First-principles data

| formula | space group | observed | theory | remark | result |
|---|---|---|---|---|---|
| InGaNAs | R3m, rhombohedral | - | SevenNet-l3i5 (machine-learned potential) | - | C44 21.60 GPa |
| Ta4VN5 | P-6m2, hexagonal | - | PET-OMat-S (machine-learned potential) | - | C44 175.1 GPa; Poisson's ratio (Voigt–Reuss–Hill average) 0.236; isotropic aggregate V_P 6.792 km s⁻¹; polycrystalline transverse sound velocity 3.991 km s⁻¹; Debye temperature (elastic) 600.8 K |
| ordered In0.5Ga0.5Sb | P3m1, trigonal | - | LDA | doubtful | C44 21.59 GPa; Poisson's ratio (Voigt–Reuss–Hill average) 0.280; Vickers hardness H_V from an empirical formula 3.860 GPa; isotropic aggregate V_P 3.805 km s⁻¹; polycrystalline transverse sound velocity 2.103 km s⁻¹; Debye temperature (elastic) 222.7 K |
| InGaSc2N4 | P-42m, tetragonal | - | SevenNet-l3i5+D3(BJ) (machine-learned potential) | - | C44 63.43 GPa |
| In2GaN2As | P3m1, trigonal | - | PET-OMat-S (machine-learned potential) | - | C44 31.64 GPa; Poisson's ratio (Voigt–Reuss–Hill average) 0.326; Vickers hardness H_V from an empirical formula 5.176 GPa; isotropic aggregate V_P 4.671 km s⁻¹; polycrystalline transverse sound velocity 2.375 km s⁻¹; Debye temperature (elastic) 300.6 K |
| ThCo2 | P6/mmm, hexagonal | - | PET-OMat-S (machine-learned potential) | - | C44 21.44 GPa; Poisson's ratio (Voigt–Reuss–Hill average) 0.364; isotropic aggregate V_P 3.628 km s⁻¹; polycrystalline transverse sound velocity 1.678 km s⁻¹; Debye temperature (elastic) 215.3 K |
| SrNb3C6 | R3m, rhombohedral | - | MACE-MPA-0 (machine-learned potential) | - | C44 30.07 GPa |
| Sc2InGaO6 | P-3m1 | - | SevenNet-l3i5 (machine-learned potential) | - | C44 58.21 GPa |
| ordered MoS1.75Se0.25 | R3m, rhombohedral | - | SevenNet-l3i5 (machine-learned potential) | - | C44 8.11 GPa |
| rock-salt YSe | Fm-3m | - | r²SCAN | - | C44 16.53 GPa; Poisson's ratio (Voigt–Reuss–Hill average) 0.317; isotropic aggregate V_P 4.759 km s⁻¹; polycrystalline transverse sound velocity 2.462 km s⁻¹; Debye temperature (elastic) 284.9 K |
| B2NP | P-6m2, hexagonal | - | rev-vdW-DF2 | - | C44 8.98 GPa |
| ScBi2TiO6 | R3 | - | PET-OMat-S (machine-learned potential) | - | C44 46.06 GPa; Poisson's ratio (Voigt–Reuss–Hill average) 0.344; isotropic aggregate V_P 4.582 km s⁻¹; polycrystalline transverse sound velocity 2.235 km s⁻¹; Debye temperature (elastic) 315.6 K |
| BaSrPb2O6 | P4/mmm | - | PBE | - | C44 38.29 GPa; Poisson's ratio (Voigt–Reuss–Hill average) 0.274; isotropic aggregate V_P 4.763 km s⁻¹; polycrystalline transverse sound velocity 2.656 km s⁻¹; Debye temperature (elastic) 348.7 K |
| ZrO2 | P42/nmc | Poisson's ratio = 0.31 (tetragonal, TZP ceramic) | rigid-ion Morse (force field) | doubtful: this method may have relaxed the cell to another structure than the given one | C44 111.1 GPa; Poisson's ratio (Voigt–Reuss–Hill average) 0.273 |
| GaN (gallium mononitride) | - | C44 = 105 GPa (single crystal, 300 K), Poisson's ratio = 0.23 (wurtzite), Vickers hardness = 12 GPa (wurtzite, single crystal, 2 N load, average, as-grown, Vickers indentation), longitudinal speed of sound = 8 km/s (wurtzite), transverse speed of sound = 4.444 km/s (single crystal, average of measured single-crystal elastic constants), Debye temperature = 600 K (298 K) | GFN1-xTB (tight binding) | - | C44 42.47 GPa; Poisson's ratio (Voigt–Reuss–Hill average) 0.271; Vickers hardness H_V from an empirical formula 7.990 GPa; isotropic aggregate V_P 5.599 km s⁻¹; polycrystalline transverse sound velocity 3.140 km s⁻¹; Debye temperature (elastic) 443.0 K |
| In2ScAlO4 | P-3m1, trigonal | - | SevenNet-0 (machine-learned potential) | - | C44 15.01 GPa; Poisson's ratio (Voigt–Reuss–Hill average) 0.339; isotropic aggregate V_P 5.106 km s⁻¹; polycrystalline transverse sound velocity 2.521 km s⁻¹; Debye temperature (elastic) 350.9 K |